First-principles data

r2SCAN run on V3Ta2Si (P63/mmc) finished: ρ = 10.32 g cm⁻³, energy relative to competing phases = 36 meV/atom, cohesive energy (E_coh) = 6.14 eV atom⁻¹, density of states at the Fermi energy = 0.90 per eV per atom
HSE06 run on Ag2CdGeTe4 (I-42m) finished: BTE-calculated κ_latt in the direction of easiest heat flow at 300 K (DFT-HSE06) = 1.44 W/(m K), HSE06 isotope effect P = κ_pure/κ_nat − 1 on the lattice thermal conductivity at 300 K = 0.91 %
the bands' velocities (r2SCAN, with PBEsol's spin-orbit correction) run on Zr6PdBi2 (P-62m) finished: plasma frequency (r2SCAN, with any SOC correction) = 3.14 eV
Boltzmann equation in r2SCAN run on SnFeAg2S4 (I-42m) (remark: without scattering by spins) finished: max-to-min anisotropy ratio of the phonon thermal conductivity at 300 K from r²SCAN BTE calculations = 1.69, minimum over directions of the lattice thermal conductivity κ_l at 300 K from r2SCAN Boltzmann transport = 0.94 W/(m K), BTE-calculated mean phonon thermal conductivity κ_ph at 300 K using the r²SCAN functional = 1.37 W/(m K)
r2SCAN+rVV10 run on Ga2C4As2N2H16S7 (C2/c) finished: ρ = 2.35 g cm⁻³, energy relative to competing phases = 30 meV/atom, cohesive energy (E_coh) = 3.71 eV atom⁻¹
r2SCAN run on V2Ti2C3 (C2/m) finished: net magnetization = 0.0 μB per atom
r2SCAN run on L10 GaMn (100) (P4/mmm) finished: surface energy = 1.5 J m-2
Meep, on r2SCAN run on IrUGe (Pnma) finished: image contrast of the mask's dense lines = 95.3 %, mask's best-focus shift between two pitches = 6.4 nm
an independent-particle absorption spectrum (r2SCAN, shifted to HSE06's gap) run on garnet-type Ga2Ca3Ge3O12 finished: photon energy at α = 1 × 10⁴ cm⁻¹ = 5.26 eV, independent-particle birefringence Δn in the long-wavelength limit = 0.000, polarization-dependent absorption edge shift = 0.00 eV, n(0) (IPA) = 1.82, independent-particle electronic dielectric constant = 3.30, absorption coefficient at 589 nm = 0.00 per μm [experiment: refractive index 1.814 (powder, at 589 nm, grain immersion)]
r2SCAN run on MoLuO4 (P-1), temperature: 300 finished: LTC in the direction of easiest heat flow at 300 K from the phonon Boltzmann equation at the r2SCAN level = 9.82 W/(m K), κ_L (avg., isotopically pure, 300 K, r2SCAN-BTE) = 7.81 W/(m K), four-phonon (4ph) share of scattering among the phonons responsible for heat transport at 300 K from the Peierls–Boltzmann equation in r2SCAN = 3.7 %, mean free path above which phonons carry half of the heat at 300 K (Boltzmann transport, r²SCAN) = 42.6 nm, κ_ph,a (300 K, r2SCAN BTE) = 8.41 W/(m K), κ_lat,b (300 K, BTE, r2SCAN) = 7.96 W/(m K)
r2SCAN+U run on VAlO3 (R-3) finished: atomic volume = 9 Å3/atom
BSE on r2SCAN run on BaPdS2 (Cmcm) finished: S K-edge linear dichroism = 0.23 Mb, energy of the first S K-edge peak below the conduction band minimum (BSE) = 0.3 eV
HSE06 run on FeO (C2/c) finished: net magnetization = 0.0 μB per atom
r2SCAN run on Mg2Si2SbP3 (C2) finished: κ_ph,a (300 K, r2SCAN BTE) = 12.87 W/(m K), κ_lat,b (300 K, BTE, r2SCAN) = 11.97 W/(m K), lattice contribution to the c-axis thermal conductivity at 300 K from Boltzmann transport theory at the r2SCAN level = 14.31 W/(m K), mean free path above which phonons carry half of the heat at 300 K (Boltzmann transport, r²SCAN) = 190.7 nm, κ_L (avg., isotopically pure, 300 K, r2SCAN-BTE) = 13.37 W/(m K), four-phonon (4ph) share of scattering among the phonons responsible for heat transport at 300 K from the Peierls–Boltzmann equation in r2SCAN = 6.4 %
HSE06 run on Nb2MnO6 (Pbcn) finished: computed electronic band gap = 3.4 eV
PBEsol run on RhSn (P213) finished: net magnetization = 0.0 μB per atom